Computed values

compound	symmetry	case	experimental value	theory	remark	result
VF$_2$	P4$_2$/mnm	(001) surface, 4.9 Å thick film	-	PBEsol	-	net magnetic moment 1.00 μB/atom
WNbO$_4$	Cm	2D sheet, layer count 1	-	PBE	-	density of states within about 0.2 eV of the Fermi level 0.329 states/eV per atom
rutile HfO$_2$	-	(001) surface, 6.4 Å thick film	bulk HfO2 (phase not stated): smallest direct gap 5.9 eV	HSEsol	-	computed smallest direct gap 5.688 eV
SiGe	P6$_3$/mmc	(0001) surface, 19.3-Å-thick slab passivated with hydrogen	-	HSE06@PBE	-	computed smallest direct gap 1.448 eV
β-Si$_3$N$_4$	-	(0001) surface, 5.9 Å thick film	bulk Si3N4 (cubic spinel, Fd-3m): band gap 4.8 eV (powder, soft X-ray absorption and emission spectroscopy)	HSE06@PBE	-	computed smallest direct gap 3.627 eV
Ruddlesden-Popper CoNdSrO$_4$	I4mm	-	-	PBEsol	-	largest spin moment on one atom 2.785 μB
Au$_2$Pt$_2$ZrLu	Cm	-	-	PBE	doubtful: the cell and its end members may not have kept one structure	energy of mixing from LuZrAu4 and LuZrPt4 in the C2/m structure -80.93 meV/atom
delafossite InCuO$_2$	R$\bar{3}$m	(10$\bar{1}$0) surface, 4.8 Å thick film	-	PBEsol	-	work function 5.38 eV
AlGa$_2$AsSb$_2$	Imm2	(100) surface, 8.6 Å thick film	-	HSE06@PBE	-	computed band gap 1.08 eV
Zn$_2$PdTi	P4/mmm	(110) surface, 6.4 Å thick film	-	PBEsol	-	mean distance to the nearest neighbour 2.577 Å; distance between the film's outermost nuclei 4.386 Å; shortest distance between two atoms 2.531 Å
Ni8Ag2Cu2Sn3Sb	I4/mmm	-	-	PBEsol	-	volume 13.5 Å³/atom
SeS$_2$	C2	Se$_{i}^{×}$ defect, 24-atom cell, Se-rich growth conditions	-	PET-OMat-S+D3(BJ) (machine-learned potential)	-	formation energy 0.84 eV